First-principles data

| crystal | symmetry | system | theory | result | expt. |
|---|---|---|---|---|---|
| monoclinic VSn$_{3}$Se$_{8}$ | P2/m, #10 | - | HSEsol | magnetization M 0.09 μB per atom | - |
| tetragonal titanium orthosilicate | I-4m2, #119 | - | r²SCAN | volume 10.0 Å3/atom | - |
| orthorhombic boron nitride | Fmm2, #42 | - | rVV10 | volume 9.2 Å3/atom | BN (F-43m): volume 5.91 Å³/atom (diffraction) |
| tetragonal Pt$_{2}$Rh$_{3}$Al$_{5}$ | P4/mmm, #123 | - | rSCAN | electronic DOS in a window of about ±0.2 eV centered on the Fermi energy 0.398 states/eV per atom | - |
| AlBNP | P3m1 | -1% uniaxial strain along [1-100] | r²SCAN | a-axis lattice constant 3.135 angstrom; lattice parameter c 5.311 angstrom; crystal density 3.022 g/cm^3; mean nearest-neighbor separation 1.767 angstrom; minimum first-shell distance around N 1.607 angstrom; d$_{max}$ from N to its first coordination shell 1.607 angstrom | - |
| cubic MnGa$_{4}$ | Im-3m, #229 | pressurized to 4 GPa | PBEsol | volume 16.2 Å3/atom | - |
| tetragonal ErTeF | P4/nmm, #129 | - | HSE06 | computed energy band gap 0.00 eV | - |
| trigonal Al$_{6}$P$_{2}$AsSb$_{3}$ | P3m1, #156 | - | HISS+SOC | computed energy band gap 0.94 eV | - |